DFT results

In4AsPSb2 in Pm, +2% uniaxial strain along [100]; DFT-PBE; unit-cell edge length a 6.454 Å; cell parameter along the b axis 4.460 Å; length of lattice vector c 8.956 Å; D_calc 5.208 g/cm^3; mean NN distance 2.687 Å; shortest In–neighbor distance in the first coordination shell 2.598 Å
ordered Hf0.25Zr0.5Ti0.25O2 in No. 6; DFT-PBE; unit-cell edge length a 5.407 Å; cell parameter along the b axis 3.455 Å; length of lattice vector c 7.634 Å; D_calc 6.448 g/cm^3; mean NN distance 2.033 Å; angle between the a and c axes of the conventional cell 104.2 °
CoAg4 in No. 2; DFT (LDA); theoretical band gap 0.00 eV
ordered RbAuI2.5Cl0.5 in No. 8; DFT-PBEsol (remark: doubtful); directional harmonic mean hole mass ⟨1/m_h*⟩⁻¹ 0.230 m_0
CSi7 in P3m1, at 3 GPa; DFT (LDA); electronic DOS in a window of about ±0.2 eV centered on the Fermi energy 0.106 states/eV per atom
rock-salt KCl in No. 225, at a pressure of 4 GPa; optB88-vdW; theoretical band gap 5.78 eV [experiment: KCl (rocksalt, Fm-3m) at ambient pressure: band gap = 8.4 eV]
Zr2MnSi4 in No. 63; DFT-PBE; unit-cell edge length a 3.690 Å; cell parameter along the b axis 33.36 Å; length of lattice vector c 3.676 Å
Y3InN4 in Pm-3m; DFT (LDA); bulk modulus B 179 GPa
chalcopyrite AgGaSe2 in I-42d, at 1.5 GPa; DFT-PBEsol; theoretical band gap 0.25 eV [experiment: AgGaSe2 (chalcopyrite, I-42d) at ambient pressure: band gap = 1.8 eV (298 K)]
Ba2ZrTe4 in No. 139; RPBE (remark: doubtful); electronic DOS in a window of about ±0.2 eV centered on the Fermi energy 0.122 states/eV per atom
PbO, sheet, +0.5% biaxial strain in its plane; GLLB-SC; directional harmonic mean hole mass ⟨1/m_h*⟩⁻¹ 1.881 m_0
ordered In0.75Al0.25As in No. 156; DFT-PBEsol; G_H 26.86 GPa; VRH Young's modulus 69.58 GPa; elastic stiffness c11 96.57 GPa; elastic stiffness c12 44.21 GPa; elastic stiffness c13 29.26 GPa; elastic stiffness c33 110.6 GPa
B6N5Sb in Cm; DFT (LDA); theoretical band gap 0.00 eV
B1 GaAs; GFN1-xTB (tight binding) (remark: without LO-TO splitting); highest-frequency Γ mode without LO–TO splitting 105 cm⁻¹ [experiment: GaAs (F-43m): highest zone-centre phonon = 269.1 cm⁻¹ (polycrystal, 295 K, micro-Raman)]
ordered Mg0.4Zn0.6O in No. 44, (010) in-plane biaxial strain of +1%; DFT-PBEsol; atomic volume 12.0 Å^3/atom
PbSi9 in I-4; AM05 (remark: doubtful: it includes the strain energy of another functional's geometry); enthalpy of formation 0.11 eV/atom